Computed values

According to r²SCAN, Bi4IrK in #140 has a theoretical band gap E_g of 0.0 eV. At the HSE level, akimotoite (MgO3Si) in #148 shows a theoretical band gap E_g of 8.2 eV. Experiment gives MgO3Si (enstatite, Pbca) a band gap of 8.8 eV (300 K, normal-incidence specular reflectance). According to r²SCAN, BeCoSi in #43 has a theoretical band gap E_g of 0.0 eV. According to r2SCAN+U, Ba2MnO4F2·H2O in #113 has a theoretical band gap E_g of 0.6 eV. According to HSE, La2Se3 in #164 has a theoretical band gap E_g of 2.5 eV. In experiments on La2Se3 (I-43d), the band gap is 2.3 eV. According to r²SCAN, Ga2MnNi in #139 has a theoretical band gap E_g of 0.0 eV. According to HSE, BiOI in I4/mmm has a theoretical band gap E_g of 2.3 eV. In the lab, BiOI (P4/nmm) shows a band gap of 1.89 eV. According to HSE, BaCdO2 in #62 has a theoretical band gap E_g of 2.3 eV. According to HSE, ordered ZnTe0.8S0.2 in #160 has a theoretical band gap E_g of 1.5 eV. According to GGA-PBE, Sr3As2S in P-62m has a theoretical band gap E_g of 0.0 eV. According to r2SCAN+rVV10, (ClO2)IrF6 in Pmmn has a theoretical band gap E_g of 0.4 eV. At the r²SCAN level, FeAsSe in P2/m shows a theoretical band gap E_g of 0.0 eV. In the lab, FeAsSe (arsenopyrite type, P21/c) shows a band gap of 0.6 eV (ceramic, thermal gap, from resistivity at 600-900 K, resistivity vs temperature). At the HSE level, Ba2BiO6Ta in #12 shows a theoretical band gap E_g of 3.5 eV. Measurements on Ba2BiO6Ta (R-3) find a band gap of 3.2 eV (film, 40 nm, optical absorption). At the HSE level, CdO3RbY in #63 shows a theoretical band gap E_g of 3.5 eV. At the an optimally tuned hybrid with spin-orbit coupling level, GeLi2PbS4 in #121 shows a theoretical band gap E_g of 2.4 eV. In the lab, it shows a band gap of 2.41 eV. At the DD-RSH-CAM with spin-orbit coupling level, BeIn2S4 in #227 shows a theoretical band gap E_g of 2.6 eV. According to HSE, scheelite F4HoLi (remark: 4f levels left out) has a theoretical band gap E_g of 10.2 eV. According to HSE, LiLuSe2 in R-3m has a theoretical band gap E_g of 2.5 eV. According to r²SCAN, Ga8Np3 in #191 has a theoretical band gap E_g of 0.0 eV. According to HSE, Gd2O2Se in #164 has a theoretical band gap E_g of 3.2 eV. When it is measured, the optical gap is 3.6 eV (roughly, at an unstated temperature, on a powder). According to HSE, Pt3Rb2S4 in #70 has a theoretical band gap E_g of 2.6 eV. According to HSE, ordered Cs0.75K0.25Pb in #118 has a theoretical band gap E_g of 0.8 eV. According to HSE, Li8O10Sb2 in #2 has a theoretical band gap E_g of 5.0 eV. At the HSE level, CsCuCd2Se3 in Ama2 shows a theoretical band gap E_g of 0.7 eV.